Computed values

formula  space group  case  theory  volume [Å³ per atom]  measured
Ge1 Si1 W1  I4mm, tetragonal  -  SevenNet-l3i5 (machine-learned potential)  14.5  -
Hf3Zr3C2N2  Pm  1 + 1 superlattice  DFT (LDA)  14.1  -
C1 Hf1 N1 Zr1  P3m1, trigonal  2 + 2 superlattice  DFT-PBEsol  12.1  -
Al2 Br1 I1 Li2 P2  P3m1, trigonal  2 + 2 superlattice  MACE-MPA-0 (machine-learned potential)  26.3  -
InSc2AlO6  R3  -  DFT-PBEsol  11.1  -
Co1 Fe2 Mn1  P-6m2, hexagonal  -  PET-OMat-S (machine-learned potential)  10.3  -
ZrSnSe4  Cmmm  -  DFT-PBEsol  26.4  -
C2 Ge1 Si4 Sn1  Pm, monoclinic  2 + 2 superlattice  DFT-PBE  17.0  -
RuPtNi2Ge4  Pm  -  DFT-PBEsol  14.5  -
O3 Sn1 Zn1  R3m, rhombohedral  -  SevenNet-0+D3(BJ) (machine-learned potential)  12.0  -
theta-TaN  P-6m2, hexagonal  -  DFT-PBE  10.9  volume = 10.78 Å³/atom (diffraction)
SnMgSiGeN4  Pm  2 + 2 superlattice  PET-OMAD-S (machine-learned potential)  12.6  -
rutile GeO$_{2}$  -  -  rigid-ion Morse (force field)  9.4  volume = 9.26 Å³/atom (diffraction)
Mn3 Pb2 V3  P-6m2, hexagonal  -  DFT-PBEsol  14.8  -
YScIn2Al2N6  P3m1  1 + 1 superlattice  DFT-PBEsol  11.2  -
YNbO4  I-4m2  -  DFT-PBEsol  14.4  YNbO4 (C2/c): volume = 12.36 Å³/atom (diffraction)